Crystal, Symmetry, System, Functional, Remark, Result, observed
Ge2N2O, Cmc21, "Re substituting for Ge, doped with 25% rhenium", evGW@r2SCAN, -, theoretical gap between the highest occupied and lowest unoccupied levels 1.736 eV, -
HgMgSe2, Pmn21, -, DFT-r2SCAN, -, polycrystalline shear modulus in the Voigt-Reuss-Hill approximation 15.60 GPa; aggregate Young's modulus Y (VRH) 42.35 GPa; polycrystalline Poisson's ratio ν (Hill average) 0.357; longitudinal wave speed cL in a polycrystal 3.508 km/s; aggregate shear-wave velocity VS 1.653 km/s; ΘD (elastic) 182.7 K, -
(001)-oriented YLiF4 surface, I41/a, film 8.0 angstroms in thickness, GW (G₀W₀@r2SCAN), doubtful, theoretical minimum direct band gap 11.33 eV, "bulk YLiF4 (I41/a): optical gap = 10.7 eV (single crystal, reflection spectra)"
Zr2Ti4NbN7, R-3m, "Sn substituting for Ti (site 2 of 2), 8.33% Sn", DFT-r2SCAN, -, "a-axis length 3.105 Å; unit-cell parameter c 53.14 Å; doped-site bond distance d_avg, averaged over the 6 nearest neighbours 2.169 Å; change in average atomic volume 1.610 %", -
RbO4Br, Pnma, "neutral Br vacancy, 48-atom supercell", DFT-HSE06, doubtful: the result may have an error that comes from the set-up or the analysis, average outward displacement of the defect's nearest neighbors -0.522 Å, -
BeZnSn2As4, I-4, "(100) surface, 14.3 Å film", PBEsol+D3(BJ), -, ionisation energy 4.9 eV, -
(110)-oriented Ni3Fe2Mn surface, Amm2, film 3.7 angstroms in thickness, DFT-r2SCAN, -, theoretical bandgap 0.0 eV, -
Sc2ZrN2, R-3m, "(11-20) surface, 11.2 Å film", DFT-HSE06, doubtful: it includes the strain energy of another functional's geometry, E_surf 2.1 J m⁻², -
GaIr5Mg2B2, P4/mbm, "Al substituting for Ga, on 1 of 4 sublattice sites", DFT-r2SCAN, -, "a-axis length 9.399 Å; unit-cell parameter c 2.923 Å; doped-site bond distance d_avg, averaged over the 8 nearest neighbours 2.578 Å; change in average atomic volume -0.102 %", -
MnFeAl2, I-4m2, "(100) surface, 7.2 Å film", TASK, -, magnetic moment per atom 1.5 μB per atom, -
Ta2AlScO8, P2/m, -, r2SCAN+rVV10, -, theoretical largest eigenvalue gap in the neighborhood of the Fermi level 2.785 eV; theoretical gap between the highest occupied and lowest unoccupied levels 2.785 eV, -
(100)-oriented Al3Ga8 surface, C2/m, film 12.8 angstroms in thickness, DFT-PBEsol, -, work function φ 4.3 eV, -
(110)-oriented Al4Ni5Sc surface, P4/mmm, film 8.2 angstroms in thickness, DFT-r2SCAN, -, work function φ 4.4 eV, -
Al7Ag, P4/mmm, "neutral Ag vacancy, 32-atom supercell", DFT-r2SCAN, -, average outward displacement of the defect's nearest neighbors -0.044 Å; maximum change in position of a host atom 0.056 Å, -
LiNaSiH6, P312, "neutral Na-on-Si antisite, 72-atom supercell", DFT-HSE06, doubtful, net spin magnetization integrated over the cell 0.257 μ_B; largest on-site spin moment 0.015 μ_B, -
Ga3Al2P5, C2, "(100) surface, 8.6 Å film", HISS, doubtful: it includes the strain energy of another functional's geometry, E_surf 1.5 J m⁻², -
Cu6Pd6Y, C2/m, "neutral B in an interstitial position, 26-atom supercell", DFT-PBEsol, -, DOS near EF (about ±0.4 eV) 0.350 states/eV per atom, -
Ni2TiHf, P21/m, -, mBEEF, -, DOS near EF (about ±0.2 eV) 0.628 states/eV per atom, -
Mg2Pd5Al, Pbam, "Cd substituting for Mg, 1 in 8", DFT-r2SCAN, -, DOS near EF (about ±0.4 eV) 0.230 states/eV per atom, -
1T-NbS2, P-3m1, "Se substituting for S, 1 in 18", HSE06+D3(BJ), "doubtful: the cells may differ in a second way, such as a distortion that only some of them made, so their differences needn't come from the stated change", energy of substitution 0.3 eV, -
KAt, Fm-3m, "neutral H in an interstitial position, 32-atom supercell", DFT-HSE06, "doubtful: differences from other cells or methods may come from unequal k-meshes, smearings or other settings", largest on-site spin moment 0.327 μ_B, -
YAP (AlYO3), -, "As substituting for Al, on 1 of 8 sublattice sites", DFT-PBEsol, -, energy of substitution 6.9 eV, -
BiAg2O3, Pc, -, r2SCANh, -, theoretical bandgap 1.8 eV, "BiAg2O3 (orthorhombic Pnn2): band gap = 1.25 eV (ceramic, spectroscopic ellipsometry)"
Hf4Sb2AsP, P-3m1, "neutral As self-interstitial, 32-atom supercell, elemental reference states", DFT-PBEsol, -, formation energy E_f 3.2 eV, -